Simulation summary

BeGa2Te4 (I-4), +1% biaxial strain in the (001) plane; DFT (LDA); calculated VBM–CBM gap: 0.90 eV
AlGa2Co3 (I4/mmm), I4/mmm ordering, 56% unlike pairs; DFT (r2SCAN); calculated VBM–CBM gap: 0.00 eV
Mo2TiS6 (Cm), (100)-plane biaxial strain: +2%, cell clamped out of plane; DFT (LDA); calculated VBM–CBM gap: 0.00 eV
Mo6SnPb (P4/mmm); DFT (r2SCAN); calculated VBM–CBM gap: 0.00 eV
Hf2Ti2IrCu (P4/mmm), -2.4% biaxial strain in the (001) plane; hybrid DFT (HSE06); calculated VBM–CBM gap: 0.00 eV
Hg2MgSeTe2 (P3m1); DFT (r2SCAN) (remark: doubtful); calculated VBM–CBM gap: 0.23 eV
NbMnRuGa (F-43m), -4.5% biaxial strain in the (001) plane; DFT (LDA); calculated VBM–CBM gap: 0.00 eV
Ta2CrSi2C5 (P3m1); hybrid DFT (HSE06) (remark: doubtful); calculated VBM–CBM gap: 0.00 eV
Ni2MnRhSe8 (C2/m); sX-LDA (remark: not the ground state); calculated VBM–CBM gap: 0.00 eV
Ni2HfSi2 (I4/mmm), +1.5% uniaxial deformation along [100], cell otherwise fixed; hybrid DFT (HSE06); calculated VBM–CBM gap: 0.00 eV
C2N2S2Se (Pnma), at a pressure of 0.5 GPa; HSE06+D3(BJ); calculated VBM–CBM gap: 3.24 eV
BaSiCl6 (Fm-3m); hybrid DFT (HSE06); calculated VBM–CBM gap: 4.39 eV
AlGaInP3 (P3m1); SCAN; calculated VBM–CBM gap: 1.45 eV
PbSe2 (Pbcn); SCAN+rVV10; calculated VBM–CBM gap: 0.20 eV
α-Zn2V2O7 (C2/c); DFT (r2SCAN); calculated VBM–CBM gap: 2.80 eV
TaNbC2 (P-6m2), at 5 GPa; DFT (r2SCAN); calculated VBM–CBM gap: 0.00 eV
BiAuSr (R3m); hybrid DFT (HSE06); calculated VBM–CBM gap: 0.00 eV
SnCdPbS3 (P3m1); MS1; calculated VBM–CBM gap: 0.61 eV
ordered MgNi5As1.5P0.5 (C2); DFT (r2SCAN); calculated VBM–CBM gap: 0.00 eV
SnPt3S8 (C2/m), -2.4% biaxial strain in the (100) plane; hybrid DFT (HSE06); calculated VBM–CBM gap: 1.79 eV
NiAs-type NbS (P63/mmc), +3% uniaxial strain along [1-100], other dimensions held; HLE17; calculated VBM–CBM gap: 0.00 eV
VLi3O4 (P2/c), -3% axial strain in the [010] direction; sX-LDA; calculated VBM–CBM gap: 3.75 eV; vs measured: unstrained VLi3O4 (Pmn21): optical gap 3.87 eV (single crystal, UV-visible transmission edge)
SnPb3S4 (C2/c), -1% axial strain in the [001] direction; DFT (PBEsol); calculated VBM–CBM gap: 0.00 eV
Ge2SSeTe2 (P2); B1WC; calculated VBM–CBM gap: 1.12 eV